Computed values

MACE-MPA-0 (machine-learned potential) run on tetragonal TaVCu6Zn4 [I4/mmm] finished: volume = 13.2 Å³/atom
DFT (r2SCAN) run on BaAg2S2 [I41/amd] finished: volume = 26.8 Å³/atom; vs experiment: BaAg2S2 (P-3m1): volume = 23.97 Å³/atom (diffraction)
PET-OMat-S (machine-learned potential) run on tetragonal CoRu3Pd4Si4 [I-42m] finished: volume = 14.3 Å³/atom
DFT (r2SCAN) run on tetragonal Mg3Zr [P4/mmm] finished: volume = 22.2 Å³/atom
MACE-MPA-0 (machine-learned potential) run on Cd3SSe2 [P3m1] finished: volume = 28.9 Å³/atom
DFT (LDA) run on hexagonal AlB2 [P6/mmm], uniaxial strain ε = +1% along [0001] finished: volume = 8.3 Å³/atom
DFT-PBEsol run on NbW5V2 [I4/mmm] finished: volume = 15.2 Å³/atom
DFT-PBEsol run on hexagonal Fe5Co [P-62m] finished: volume = 9.8 Å³/atom
EAM (force field) run on L10 AuCu, uniaxial strain ε = -1% along [100] finished: volume = 14.1 Å³/atom; vs experiment: unstrained AuCu (P4/mmm): volume = 14.39 Å³/atom (diffraction)
SevenNet-0+D3(BJ) (machine-learned potential) run on orthorhombic Li2H4O2BrI [Pmm2], uniaxial strain ε = -1% along [001] finished: volume = 13.5 Å³/atom
DFT-PBEsol run on monoclinic CsI2 [C2/m] finished: volume = 52.0 Å³/atom
EAM (force field) run on monoclinic Ta10CoCu [C2/m] finished: volume = 17.0 Å³/atom
DFT (r2SCAN) run on trigonal TiV5 [P-3m1] finished: volume = 13.8 Å³/atom
rev-vdW-DF2 run on hexagonal CaRh3SnGe [P-6m2] finished: volume = 19.1 Å³/atom
DFT-PBEsol run on rhombohedral Al2NP [R3m], at a pressure of 2.5 GPa finished: volume = 14.6 Å³/atom
AM05 run on tetragonal Sr4ZnIn [P4/mmm] finished: volume = 36.6 Å³/atom